Computed values

When ZnTe in P3m1 is calculated with r²SCAN, the lowest optical phonon at the zone centre (negative if imaginary) is 21.21 cm⁻¹, the mean lattice thermal conductivity at 300 K is 14.61 W/(m K), the lattice thermal conductivity across the c axis at 300 K is 15.67 W/(m K), the lattice thermal conductivity along the c axis at 300 K is 12.49 W/(m K) and the mean lattice thermal conductivity at 300 K with a single isotope of each element is 15.11 W/(m K). When ZnTe (F-43m) is measured, the thermal conductivity is 18 W/(m K) (300 K) and the thermal conductivity is 0.18 W/(cm K) (300 K, lattice part). When ZnTe (cubic, F-43m) is measured, the thermal conductivity is 18 W/(m K) (300 K). We ran SOGGA on In4GaAs3Sb2 in R3m and found that its lowest optical phonon at the zone centre (negative if imaginary) is 24.21 cm⁻¹. When cubic ordered In₀.₇₅Ga₀.₂₅ in Pm3̄m (cell parameters taken from Mg₃Ga) is calculated with LDA, the lowest optical phonon at the zone centre (negative if imaginary) is 72.53 cm⁻¹. We ran rVV10 on hexagonal InGaSSe in P6₃mc and found that its lowest optical phonon at the zone centre (negative if imaginary) is 17.50 cm⁻¹. We ran PBEsol on rhombohedral ordered AlAs₀.₈Sb₀.₂ in R3m and found that its lowest optical phonon at the zone centre (negative if imaginary) is 42.53 cm⁻¹. We ran PBEsol on orthorhombic Cs₃Au₂Br in Immm and found that its lowest optical phonon at the zone centre (negative if imaginary) is 24.98 cm⁻¹, its mean electronic relative permittivity is 3.509 and its long-wavelength refractive index (mean over directions) is 1.873. We ran PBEsol on tetragonal Al₂S₃ (aluminum sulfide) in I4₁md and found that its lowest optical phonon at the zone centre (negative if imaginary) is 82.74 cm⁻¹ and its lattice thermal conductivity along the c axis at 300 K is 4.854 W/(m K). When tetragonal Na₂NbO₃F in I4mm is calculated with r²SCAN, the lowest optical phonon at the zone centre (negative if imaginary) is -37.66 cm⁻¹, the mean electronic relative permittivity is 3.424, the long-wavelength refractive index (mean over directions) is 1.851 and the birefringence (extraordinary less ordinary index) is -0.327. When cubic PdIn in Pm3̄m (+1.5% [111] uniaxial strain) is calculated with HSE06, the lowest optical phonon at the zone centre (negative if imaginary) is 125.3 cm⁻¹. We ran PBEsol on rhombohedral Pb₂CdSn₂S₅ in R3̄m (+0.75% (0001) biaxial strain) and found that its lowest optical phonon at the zone centre (negative if imaginary) is 37.27 cm⁻¹. We ran PBEsol on CoCu2 in C2/m (on the lattice of IrCu2) and found that its lowest optical phonon at the zone centre (negative if imaginary) is 109.0 cm⁻¹. When rhombohedral ordered Ni₃Te₁.₅Se₀.₅ in R3 is calculated with MACE-MPA-0 (machine-learned potential), the lowest optical phonon at the zone centre (negative if imaginary) is 85.88 cm⁻¹. When AlIn3N2PAs in P1 (-2% uniaxial strain along [001]) is calculated with HSE06, the lowest optical phonon at the zone centre (negative if imaginary) is 83.12 cm⁻¹. We ran HSE06 on tetragonal LaRu₂Sb₂ in I4/mmm and found that its lowest optical phonon at the zone centre (negative if imaginary) is 91.30 cm⁻¹. When tetragonal Zn₂SnSiAs₄ in I4̄2m (-1.6% (001) biaxial strain) is calculated with HSE06, the lowest optical phonon at the zone centre (negative if imaginary) is 70.19 cm⁻¹. When KB3S5 in P1 (-1.2% uniaxial strain along [010]) is calculated with HSE06, the lowest optical phonon at the zone centre (negative if imaginary) is 71.85 cm⁻¹. We ran rev-vdW-DF2 on AuPt in P-6m2 and found that its lowest optical phonon at the zone centre (negative if imaginary) is 111.5 cm⁻¹. When monoclinic PdPtAuCu₂ in Cm (external pressure of 10 GPa) is calculated with r²SCAN, the lowest optical phonon at the zone centre (negative if imaginary) is 105.9 cm⁻¹. We ran r²SCAN on WCrSi2C4 in P3m1 and found that its lowest optical phonon at the zone centre (negative if imaginary) is 77.66 cm⁻¹. When Sc2PtPd in Fm-3m is calculated with r²SCAN, the lowest optical phonon at the zone centre (negative if imaginary) is 66.26 cm⁻¹, the electron-phonon coupling constant λ is 0.393 and the electrons' mean free path at 300 K is 6.985 nm. We ran MACE-MPA-0 (machine-learned potential) on tetragonal Ba₄Hf₃PbO₁₂ in P4/mmm and found that its lowest optical phonon at the zone centre (negative if imaginary) is 49.23 cm⁻¹. We ran PBEsol on tetragonal Zr₄RhGe in I422 and found that its lowest optical phonon at the zone centre (negative if imaginary) is 70.80 cm⁻¹, its resistivity from phonons at 300 K (in the basal plane) is 214.9 μΩ cm, its resistivity from phonons at 300 K (along c) is 46.05 μΩ cm, its electron-phonon coupling constant λ is 0.636 and its electrons' mean free path at 300 K is 2.335 nm. When orthorhombic Au₂SiSe₃ in Imm2 is calculated with PBEsol, the lowest optical phonon at the zone centre (negative if imaginary) is -25.24 cm⁻¹. We ran SevenNet-0 (machine-learned potential) on rhombohedral VRuCoSi₃ in R3m (+1% (0001) biaxial strain) and found that its lowest optical phonon at the zone centre (negative if imaginary) is 50.83 cm⁻¹.